Simulation summary

Within LAK, alpha-MoB2 is found to have a V/N of 8.9 Å^3/atom. In the lab, MoB2 (P6/mmm) shows a volume of 8.36 Å³/atom (diffraction).
Within PBEsol, tetragonal rutile SnO2 is found to have a V/N of 12.2 Å^3/atom. As measured, it has a volume of 11.92 Å³/atom (diffraction).
Sr2TiRuO6 (space group P4/mmm) (+1.2% biaxial strain in the (100) plane) was studied in r2SCAN, where its V/N equals 12.3 Å^3/atom.
rhombohedral Mn2Ni4InSb (space group R-3m) (under biaxial strain of +1% in the (0001) plane) was studied in PBE, where its V/N equals 14.1 Å^3/atom.
TiO2 (space group Fd-3m) was studied in rigid-ion Morse (force field), where its V/N equals 23.3 Å^3/atom. As measured, TiO2 (P42/mnm) has a volume of 10.41 Å³/atom (diffraction).
Within SCAN, tetragonal Sr2TiSnO6 (space group P4/mmm) is found to have a V/N of 12.7 Å^3/atom.
Within PET-OMat-S (machine-learned potential), rhombohedral NiCu4Al2 (space group R3m) (under biaxial strain of +1.5% in the (0001) plane) is found to have a V/N of 12.8 Å^3/atom.
rhombohedral KLaTe2 (space group R-3m) (uniaxial [1-100] strain of +3%) was studied in PBE, where its V/N equals 40.2 Å^3/atom. Experimentally, unstrained KLaTe2 (R-3m) has a volume of 38.36 Å³/atom (diffraction).
Within PBEsol, Li4Au2PbSn (space group R3m) is found to have a V/N of 17.3 Å^3/atom.
Within SevenNet-l3i5 (machine-learned potential), tetragonal In2Ga2Al3P7 (space group I-4m2) (uniaxial [001] strain of -3%) is found to have a V/N of 22.1 Å^3/atom.
Within PBEsol, tetragonal Lu2Pd2Cd (space group P4/mbm) is found to have a V/N of 20.3 Å^3/atom.
hexagonal Ba3Hg3As2P (space group P-6) was studied in PET-OMat-S (machine-learned potential), where its V/N equals 29.7 Å^3/atom.
Within MACE-MPA-0 (machine-learned potential), hexagonal Ir2Cu3Al3 (space group P-6m2) (under an applied pressure of 8 GPa) is found to have a V/N of 14.1 Å^3/atom.
HfTiC (space group R3m) was studied in PBE, where its V/N equals 14.8 Å^3/atom.
Within MACE-MPA-0 (machine-learned potential), rhombohedral Ni3Au3Sn2 (space group R3m) (under an applied pressure of 20 GPa) is found to have a V/N of 14.6 Å^3/atom.
orthorhombic Zr2TiNbC2Si2 (space group Pmm2) (under biaxial strain of +1.6% in the (010) plane) was studied in MACE-MPA-0 (machine-learned potential), where its V/N equals 15.6 Å^3/atom.
tetragonal InGaN2 (space group P-4m2) (uniaxial [110] strain of +3%) was studied in PBE, where its V/N equals 14.1 Å^3/atom.
fcc Al (under biaxial strain of -3.6% in the (110) plane) was studied in PBE, where its V/N equals 16.0 Å^3/atom. Measurements on unstrained Al (Fm-3m) find a volume of 16.60 Å³/atom (diffraction).
hexagonal MoSSe (space group P-6m2) (under biaxial strain of -2% in the (0001) plane) was studied in PBE+D3(BJ), where its V/N equals 17.8 Å^3/atom.
delta1-MoN was studied in PBE, where its V/N equals 10.3 Å^3/atom. As measured, MoN (P63mc) has a volume of 10.01 Å³/atom (diffraction).
orthorhombic Cu8SbAs3 (space group Amm2) (under biaxial strain of -0.5% in the (010) plane) was studied in PET-OMAD-S (machine-learned potential), where its V/N equals 14.2 Å^3/atom.
tetragonal InGaBi2 (space group P-4m2) was studied in PBEsol, where its V/N equals 34.8 Å^3/atom.
Within r2SCAN, monoclinic LaGaAl2Sb4 (space group Cm) is found to have a V/N of 30.9 Å^3/atom.
Within PET-OMAD-S (machine-learned potential), hexagonal Ge3Si3N8 (space group P-6) (under biaxial strain of +1.5% in the (0001) plane) is found to have a V/N of 11.6 Å^3/atom.